BeHg3S4 (space group P-43m) (external pressure of 1 GPa) was studied in rSCAN, where its theoretical smallest direct gap equals 0.958 eV.
K5PtAuO2 (space group P4/mmm) was studied in r2SCAN (remark: doubtful: the gap is so narrow that the bands may be crossed or inverted), where its theoretical smallest direct gap equals 0.179 eV.
Experiment gives RbAuI4O12 (C2) a band gap of 2.5 eV. Within M06-HF, RbAuI4O12 (space group C2) is found to have a theoretical smallest direct gap of 10.08 eV.
When unstrained PbS (rocksalt, Fm-3m) is measured, the smallest direct gap is 0.41 eV (300 K, direct). lead sulphide (PbS) (space group P6_3mc) (+2% (0001) biaxial strain, out-of-plane dimension fixed) was studied in r2SCAN0, where its theoretical smallest direct gap equals 1.613 eV.
ordered In0.625Ga0.375S (space group P3m1) was studied in rev-vdW-DF2, where its theoretical smallest direct gap equals 0.783 eV.
Within HSE06, Mg2PbS3 (space group P-3m1) is found to have a theoretical smallest direct gap of 2.630 eV.
In experiments on unstrained SiC (3C, F-43m), the smallest direct gap is 6.0 eV (298 K). Within evGW0@r2SCAN, 8H-carborundum (applied [11-20]–[1-100] shear of +5.4%) is found to have a theoretical smallest direct gap of 3.676 eV and a median energy of the optical transitions of 8.609 eV.
Within PBEsol, delafossite YCuO2 (space group R-3m) (biaxial ε∥ = +1.2%, (10-10) plane) is found to have a theoretical smallest direct gap of 2.683 eV.
CBr2Se4 (space group Pna2_1) (+1.5% [010] uniaxial strain) was studied in HSE06+D3, where its theoretical smallest direct gap equals 2.686 eV, its energy relative to the unstrained cell equals -0.012 meV/atom and its uniaxial stress, positive in tension equals 0.075 GPa.
As measured, unstrained Sr3SiO (Pnma) has a band gap of 0.84 eV (powder, diffuse reflectance). Sr3SiO (space group Pnma) (biaxial ε∥ = -2.4%, (001) plane) was studied in r2SCAN, where its theoretical smallest direct gap equals 0.457 eV.
Within HSE06, Cu2HgSnSSe3 (space group Cm) (-1.5% strain along [001], no Poisson relaxation) is found to have a theoretical smallest direct gap of 0.482 eV.
thallium antimony ditelluride (TlSbTe2) (space group R3m) was studied in PBE0, where its theoretical smallest direct gap equals 1.163 eV.
Within r2SCAN, HfZr2SiC4 (space group P3m1) is found to have a theoretical smallest direct gap of 1.547 eV.
RuO4 (space group C2/c) (at 3 GPa) was studied in DSH, where its theoretical smallest direct gap equals 5.008 eV.
Within r2SCAN+D3(BJ)+SOC, Na2UF8 (space group I4/mmm) (biaxial ε∥ = +1.2%, (001) plane) is found to have a theoretical smallest direct gap of 3.120 eV.
Within PBEsol, Li2MgSnTe4 (space group I-4) is found to have a theoretical smallest direct gap of 1.344 eV.